Calculated properties

Within M06-SX, In5P2As3 (C2) is found to have a calculated E_g (direct) of 0.836 eV. Measurements on In5P2As3 (alloy, F-43m) find a band gap of 0.79 eV (film, 77 K, photoluminescence).
Within DFT-PBEsol, YScIn2N4 (I4/mmm) (at 8 GPa) is found to have a calculated E_g (direct) of 0.452 eV.